Simulation summary

Formula; Space group; Method; Result; measured
ThZr2O6; P-31m; r2SCAN; "ρ 6.587 g/cm3; average nearest-neighbor distance ⟨d_NN⟩ 2.130 Å; a-axis length 5.492 Å; lattice constant c 4.928 Å; ⟨d_NN⟩ (Zr site, 6-fold coordination) 2.102 Å"; -
LiScS2; P-6m2; PBEsol; "ρ 2.353 g/cm3; average nearest-neighbor distance ⟨d_NN⟩ 2.499 Å; a-axis length 4.349 Å; lattice constant c 4.998 Å; ⟨d_NN⟩ (Sc site, 4-fold coordination) 2.505 Å"; -
Ba2ZrPbO6; P4/mmm; PBEsol; "ρ 7.359 g/cm3; average nearest-neighbor distance ⟨d_NN⟩ 2.271 Å; a-axis length 4.234 Å; lattice constant c 8.424 Å; ⟨d_NN⟩ (Pb site, 6-fold coordination) 2.129 Å"; -
CaSrZr2O6; P4/mmm, tetragonal; r2SCAN; "ρ 4.778 g/cm3; average nearest-neighbor distance ⟨d_NN⟩ 2.231 Å; a-axis length 4.133 Å; lattice constant c 8.264 Å; ⟨d_NN⟩ (Zr site, 6-fold coordination) 2.066 Å"; -
Fe3Co4Ni2Sn3; P-3m1; PBE; "ρ 8.992 g/cm3; average nearest-neighbor distance ⟨d_NN⟩ 2.573 Å; a-axis length 4.246 Å; lattice constant c 10.37 Å; average Sn-site bond length (first coordination sphere) 2.728 Å"; -
MgAgAs-type LuNiSb; -; PBEsol; "ρ 10.02 g/cm3; average nearest-neighbor distance ⟨d_NN⟩ 2.674 Å; a-axis length 6.176 Å; ⟨d_NN⟩ (Lu site, 4-fold coordination) 2.674 Å"; a = 6.226 Å (295 K, powder X-ray diffraction)
CuGaSSe; Pmm2, orthorhombic; r2SCAN; "ρ 5.038 g/cm3; average nearest-neighbor distance ⟨d_NN⟩ 2.322 Å; a-axis length 3.787 Å; b-axis length 3.853 Å; lattice constant c 5.518 Å; ⟨d_NN⟩ (Ga site, 4-fold coordination) 2.373 Å"; -
Ge2Sn4S3Se3; P2/m, monoclinic; PBEsol; "ρ 5.635 g/cm3; average nearest-neighbor distance ⟨d_NN⟩ 2.836 Å; a-axis length 7.004 Å; b-axis length 4.041 Å; lattice constant c 9.926 Å; angle between the a and c axes of the conventional cell 90.06 °"; -
TiRuNiAl; P4mm, tetragonal; PBEsol; "ρ 7.415 g/cm3; average nearest-neighbor distance ⟨d_NN⟩ 2.554 Å; a-axis length 3.038 Å; lattice constant c 5.693 Å; ⟨d_NN⟩ (Ru site, 8-fold coordination) 2.590 Å"; -
Mn3Zn2Ga; P4/mmm, tetragonal; PBE; "ρ 7.495 g/cm3; average nearest-neighbor distance ⟨d_NN⟩ 2.639 Å; a-axis length 2.738 Å; lattice constant c 10.79 Å; ⟨d_NN⟩ (Ga site, 12-fold coordination) 2.666 Å"; -
Zn2Bi; P6/mmm, hexagonal; PBE; "ρ 8.578 g/cm3; average nearest-neighbor distance ⟨d_NN⟩ 2.760 Å; a-axis length 4.391 Å; lattice constant c 3.939 Å; ⟨d_NN⟩ (Zn site, 11-fold coordination) 3.159 Å"; -
chalcopyrite LiInTe2; -; PBEsol; "ρ 4.831 g/cm3; average nearest-neighbor distance ⟨d_NN⟩ 2.744 Å; a-axis length 6.416 Å; lattice constant c 12.59 Å; ⟨d_NN⟩ (In site, 4-fold coordination) 2.795 Å"; density = 4.87 g/cm³ (tetragonal), a = 6.419, c = 12.486 Å (tetragonal)